Simulation summary

compound, space group, system, measured, method, remark, result
Cd2PbTe3, P1, -, -, LDA, -, calculated widest gap in the density of states around E_F 0.740 eV; calculated energy separation between the highest filled and lowest empty states 0.740 eV
CdNa4As2, R-3m, "neutral Na monovacancy (10-fold site), periodic cell with 28 atoms", -, optPBE-vdW, doubtful, total spin magnetic moment of the cell 0.072 Bohr magnetons; maximum spin magnetic moment on a single atom 0.006 Bohr magnetons
RbAlPH, P63mc, "(11-20) surface, 5.9 Å film", -, HSE, -, γ_surf 0.51 J m⁻²
CrNa3O4, I-42m, -, -, GGA-PBEsol, -, average DOS within approximately ±0.2 eV of the Fermi level 0.581 states/eV per atom; degree of spin polarisation around E_F 100 %; shear modulus (VRH average) 17.82 GPa; isotropic Young's modulus in the Voigt–Reuss–Hill (VRH) scheme 47.76 GPa; single-crystal elastic constant C11 72.37 GPa; single-crystal elastic constant C12 36.60 GPa
Fe2TiZrH2, C2/m, -, -, r²SCAN, "doubtful: the cells may be in different spin or electronic states, so their differences needn't come from the stated change", B_0 179 GPa
monazite-type lanthanum vanadate, -, -, "optical gap = 3.4 eV (roughly, from a Tauc plot that assumes an indirect gap, at room temperature, by diffuse reflectance, on a polycrystal)", HSE, -, calculated widest gap in the density of states around E_F 5.137 eV; calculated energy separation between the highest filled and lowest empty states 5.137 eV
W4Ir4PO19, Cm, -, -, HSE, -, average DOS within approximately ±0.4 eV of the Fermi level 0.230 states/eV per atom
Ti2WMoC4, C2/m, "(010) surface, 4.6 Å film", -, GGA-PBEsol, -, average DOS within approximately ±0.2 eV of the Fermi level 0.450 states/eV per atom
AuPt3Sr2Si4, P-4m2, "Hg at the Au position, 1 of 4 replaced", -, AM05, -, average DOS within approximately ±0.4 eV of the Fermi level 0.417 states/eV per atom
2H-tantalum(IV) sulfide, P63/mmc, "sheet, 4-layer-thick film", -, r2SCAN+D3(BJ), "doubtful: the average over energy may be far from the value at the Fermi level itself, and can even change the other way", average DOS within approximately ±0.2 eV of the Fermi level 0.757 states/eV per atom
Zr2Nb2C3, C2/m, "(001) surface, 10.7 Å film", -, r²SCAN, -, average DOS within approximately ±0.2 eV of the Fermi level 0.575 states/eV per atom
Ti3Ta2C5, Immm, "(010)-oriented surface, t_film = 6.5 Å", -, HSE, -, E_vac − E_F 3.71 eV